First-principles data

trigonal Al1 Ni1 Rh1 (P3m1) by MS-B86bl -> calculated band gap 0.0 eV
tetragonal Al2 Mn1 Ni1 (P4/mmm) by GAM -> calculated band gap 0.0 eV
C6H16ClIN2Zn (C2/c), at 1 GPa by LDA+U -> calculated band gap 4.6 eV
trigonal Pt5 S8 Se2 (P-3m1), at 0.5 GPa by TPSSh -> calculated band gap 0.9 eV
orthorhombic Cd1 K2 Si1 (Cmcm) by DFT-HSE06 -> calculated band gap 0.5 eV
tetragonal Co4 Ni1 Rh3 (P4mm) by DFT-r2SCAN -> calculated band gap 0.0 eV
tetragonal Ba3 Ni2 O6 (I4/mmm), (100)-plane biaxial strain: -1.6% by DFT-r2SCAN -> calculated band gap 0.0 eV
trigonal Al2 Mg3 Pd4 (P-3m1) by optB86b-vdW -> calculated band gap 0.0 eV
orthorhombic C4 O1 Sn5 (Immm), (001)-plane biaxial strain: +3% by DFT-PBEsol -> calculated band gap 0.0 eV
K2CdGeSe3S (Cmc21) by DFT-HSE06 -> calculated band gap 3.0 eV
tetragonal Fe1 Os3 Ta12 (I4/mmm) by DFT-r2SCAN -> calculated band gap 0.0 eV
tetragonal In2 Pd1 Rh1 (P4/mmm), P4/mmm atomic arrangement with 67% mixed pairs by DFT-HSE06 -> calculated band gap 0.0 eV
monoclinic germanium(IV) oxide (GeO2) (P21) by DD-RSH-CAM -> calculated band gap 8.1 eV; vs measured: GeO2 (rutile, P42/mnm): band gap 4.68 eV (10 K, optical absorption)
orthorhombic Ge3 Ni1 Pd3 Ti2 (Amm2) by optB88-vdW -> calculated band gap 0.0 eV
monoclinic C12H4Cl4S4 (P21/c) by HSE06+D3(BJ) -> calculated band gap 3.2 eV
Ti4Mo3 (I4/mmm) by N12 -> calculated band gap 0.0 eV
orthorhombic Ba2 F12 Hf1 Zr1 (C222), (100)-plane biaxial strain: +0.5% by M08-SO -> calculated band gap 12.3 eV
trigonal Hg8 S1 Se7 (P3m1), at the lattice parameters of Cd8SSe7 by mBEEF -> calculated band gap 0.0 eV
tetragonal lutetium orthoarsenate (LuAsO4) (I41/a) by DFT-HSE06 -> calculated band gap 5.8 eV
monoclinic Al1 Ga1 N4 Y2 (C2/m), -1% [010] uniaxial strain by DFT-HSE06 -> calculated band gap 2.2 eV
orthorhombic SrSnO3 (Pnma), +3.6% shear strain between [001] and [010] by DFT-PBEsol -> calculated band gap 2.0 eV; vs measured: unstrained SrSnO3 (perovskite, Pnma): optical gap 4.06 eV
monoclinic Cr1 O12 W3 (Cm), (001)-plane biaxial strain: +3% by DFT-HSE06 -> calculated band gap 2.6 eV
double perovskite MgLa2GeO6 by RS-DDH -> calculated band gap 6.6 eV
orthorhombic Mo1 S8 W3 (Imm2), at 4 GPa by r2SCAN+rVV10 -> calculated band gap 0.8 eV; vs measured: Mo0.25W0.75S2 (alloy, P63/mmc): band gap 2.27 eV (1 layer, 300 K, scanning tunnelling spectroscopy)
cubic Fe4 Pd1 Pt1 (F-43m), collinear uudd ordering by DFT-PBEsol -> calculated band gap 0.0 eV
monoclinic Cu2 Ir1 Ni1 (C2/m), (100)-plane biaxial strain: -2% by HSE12s+SOC -> calculated band gap 0.0 eV
tetragonal magnesium thioindate (MgIn2S4) (I422), at 4 GPa by DFT-HSE06 -> calculated band gap 1.5 eV
trigonal In4 N1 P2 Sb1 (P3m1), P3m1 atomic arrangement with 30% mixed pairs by DFT-r2SCAN -> calculated band gap 0.0 eV
tetragonal Mn1 Rb1 Sb1 (P4/nmm) by DFT (LDA) -> calculated band gap 0.4 eV
Ti2Si (I4/mcm), on the lattice of Ti2Ge by MS-B86bl -> calculated band gap 0.0 eV
triclinic Ga2 Sb2 Se1 Te5 (P1) by DFT-HSE06 -> calculated band gap 1.4 eV
monoclinic Pb5 Se6 Zn1 (C2/m), +1% [001] uniaxial strain by GW (G0W0 from HSE06) -> calculated band gap 1.1 eV